Computed values

orthorhombic Ru2Ir3Cr (space group #38), -1.5% uniaxial deformation along [010] / vdW-DF-cx / density of states within about 0.2 eV of the Fermi energy: 0.761 states/eV per atom
Gd2InO2 (space group I4/mmm) / PBEsol / density of states within about 0.2 eV of the Fermi energy: 0.686 states/eV per atom / spin polarisation in the vicinity of the Fermi level: -15.74 % / highest spin magnetic moment among all atomic sites: 6.765 μB
Ti2InN (space group P63/mmc) / LDA / density of states within about 0.2 eV of the Fermi energy: 0.566 states/eV per atom
tetragonal Cu2Y2Li (space group #127), at a pressure of 4 GPa / r²SCAN+rVV10 (remark: doubtful) / density of states within about 0.2 eV of the Fermi energy: 0.741 states/eV per atom
tetragonal CuAg7 (space group #123), under biaxial strain of +1% in the (110) plane / PBEsol / density of states within about 0.2 eV of the Fermi energy: 0.280 states/eV per atom / strain-induced change in total energy: 1.158 meV atom⁻¹ / average in-plane stress (σ_xx + σ_yy)/2 (tensile > 0): 1.188 GPa
tetragonal CuSiP2 (space group #122), -1.2% uniaxial deformation along [100] / LDA / density of states within about 0.2 eV of the Fermi energy: 0.536 states/eV per atom
tetragonal MoWO6 (space group #123) / LDA / density of states within about 0.2 eV of the Fermi energy: 0.200 states/eV per atom
cubic perovskite MoBaO3 (space group #221) / HSE06 / density of states within about 0.2 eV of the Fermi energy: 0.305 states/eV per atom
orthorhombic AlHfGe (space group #63) / rMS-RPBEl / density of states within about 0.2 eV of the Fermi energy: 0.429 states/eV per atom
monoclinic Nb2PtSe6 (space group #12), under biaxial strain of +0.8% in the (010) plane / GFN1-xTB (tight binding) / density of states within about 0.2 eV of the Fermi energy: 0.417 states/eV per atom
cubic AlRh7 (space group #225), under biaxial strain of -1.5% in the (001) plane / PBEsol / density of states within about 0.2 eV of the Fermi energy: 0.948 states/eV per atom / strain-induced change in total energy: 8.674 meV atom⁻¹ / average in-plane stress (σ_xx + σ_yy)/2 (tensile > 0): -6.821 GPa
hexagonal AlTi4C2Te (space group #187), lattice parameters set to Ti4AlC2Se values / PBEsol / density of states within about 0.2 eV of the Fermi energy: 0.291 states/eV per atom
cubic Zn7Hf (space group #225) / PBEsol / density of states within about 0.2 eV of the Fermi energy: 0.637 states/eV per atom / G_Hill: 28.55 GPa / Young's modulus (Voigt–Reuss–Hill average): 77.76 GPa / C11: 111.8 GPa / C12: 84.83 GPa / C44: 46.92 GPa
tetragonal AgPd3Nb2 (space group #99) / LDA / density of states within about 0.2 eV of the Fermi energy: 0.717 states/eV per atom
Ni4Pd3 (space group I4/mmm) / r2SCAN / density of states within about 0.2 eV of the Fermi energy: 0.832 states/eV per atom / spin polarisation in the vicinity of the Fermi level: -62.55 % / G_Hill: 73.95 GPa / Young's modulus (Voigt–Reuss–Hill average): 197.1 GPa / C11: 291.5 GPa / C12: 126.5 GPa
ZrIr3Ge4 (space group Pm) / PBEsol / density of states within about 0.2 eV of the Fermi energy: 0.427 states/eV per atom
tetragonal NiAu5Sb (space group #123) / HSE06 / density of states within about 0.2 eV of the Fermi energy: 0.430 states/eV per atom / G_Hill: 25.86 GPa / Young's modulus (Voigt–Reuss–Hill average): 72.22 GPa / C11: 139.5 GPa / C12: 101.7 GPa / C13: 104.9 GPa
Ca2MgNi4Sn3 (space group P-4m2) / PBEsol / density of states within about 0.2 eV of the Fermi energy: 0.640 states/eV per atom
tetragonal Ti2AlAuO6 (space group #123), at a pressure of 12 GPa / PBEsol (remark: doubtful: the average over energy may be far from the value at the Fermi level itself, and can even change the other way) / density of states within about 0.2 eV of the Fermi energy: 0.210 states/eV per atom
tetragonal Ga2AuPtLa (space group #129) / r2SCAN / density of states within about 0.2 eV of the Fermi energy: 0.503 states/eV per atom
orthorhombic MnCrAs2 (space group #31), under biaxial strain of +1% in the (100) plane / HSEsol (remark: doubtful: it relaxed to a cell whose proportions differ from the given one's by over 8%) / density of states within about 0.2 eV of the Fermi energy: 0.241 states/eV per atom / spin polarisation in the vicinity of the Fermi level: 80.09 % / highest spin magnetic moment among all atomic sites: 4.100 μB / strain-induced change in total energy: 1.704 meV atom⁻¹ / average in-plane stress (σ_xx + σ_yy)/2 (tensile > 0): 1.560 GPa
cubic AlCo2Ta (space group #225), under biaxial strain of +1% in the (001) plane / r2SCAN / density of states within about 0.2 eV of the Fermi energy: 0.204 states/eV per atom / average electron speed at the Fermi level: 4.821 10⁵ m/s / spin polarisation in the vicinity of the Fermi level: 100 % / highest spin magnetic moment among all atomic sites: 1.173 μB / strain-induced change in total energy: 2.763 meV atom⁻¹ / average in-plane stress (σ_xx + σ_yy)/2 (tensile > 0): 3.447 GPa [experiment: unstrained AlCo2Ta (Fm-3m): ordered moment 0.75 μB (for Co)]
CaAu5Si2 (space group Immm), +1% uniaxial strain along [010] / r²SCAN+SOC / density of states within about 0.2 eV of the Fermi energy: 0.302 states/eV per atom
trigonal BaSi2 (space group #164), under biaxial strain of -1.5% in the (11-20) plane / LDA / density of states within about 0.2 eV of the Fermi energy: 0.346 states/eV per atom / average electron speed at the Fermi level: 5.839 10⁵ m/s